Calculated properties

GGA-PBEsol predicts that the (11-20) surface of MnFePtNi in R3m (5.3 Å film) (remark: not the ground state) has a surface energy σ of 2.3 J m⁻².
GGA-PBEsol predicts that a (010) thin film of TaMo intermetallic (parent-cubic {110} orientation, thickness of about 9 Å, with replacement of the outermost tantalum by niobium) has a calculated band gap of 0.0 eV.
PBE+D3(BJ) predicts that Sb2SeTe2 in R3m, #160 has an a-axis length of 4.190 angstrom, a c-axis lattice parameter of 58.53 angstrom, a density ρ of 6.469 g/cc, a nearest-neighbor distance averaged over all atoms of 2.968 angstrom and a mean layer spacing of 9.755 angstrom.
r²SCAN gives CoCr2O4 in I41/amd a largest atomic spin magnetic moment of 2.846 μ_B.
GGA-PBEsol predicts that the (100) surface of manganese arsenide MnAs in Pnma, #62 (slab thickness = 8.1 Å) has a nearest-neighbor distance averaged over all atoms of 2.410 angstrom, a height difference between the highest and lowest nuclei in the film of 8.063 angstrom and a min. internuclear distance of 2.370 angstrom.
r2SCAN+rVV10 predicts that a neutral Zr-on-Hf antisite defect (Zr_Hf) (site 3 of 3) in Hf3ZrSe5Te3 in Pm, #6 (24-atom supercell, elemental reference states) (remark: doubtful: it includes the strain energy of another functional's geometry) has an E_f of -0.2 eV.
optB88-vdW gives ZrSnN2Cl2 in C2/m a V/N of 18 Å^3/atom.
GGA-PBE gives the (0001) surface of gallium aluminum oxide GaAlO3 in R-3, #148 (slab thickness = 13.3 Å) a calculated band gap of 3.8 eV. As measured, GaAlO3 (alloy, R-3c) has a band gap of 6.45 eV (film, XPS energy-loss onset).
GGA-PBEsol predicts that a neutral Ta-on-Zr antisite in TaZrCu in I4mm (27-atom cell, from the pure elements) has an E_f of 0.3 eV.
HSE06@PBE predicts that a (010)-oriented m-ZrO2 surface (slab thickness = 7.8 Å) has a calculated band gap of 3.5 eV. In the lab, bulk ZrO2 (P21/c) shows a band gap of 5.5 eV.
LDA predicts that a (010) thin film of barium aluminum arsenide Ba2AlAs (~8 Å thick, indexed on the ordered crystal's axes, outermost Al replaced by Sn) has a density of states N(E) averaged over approximately EF ± 0.2 eV of 0.774 states/eV per atom.
LDA predicts that the indium aluminum gallium nitride In2AlGaN4 in Pm, #6 has a V/N of 13 Å^3/atom.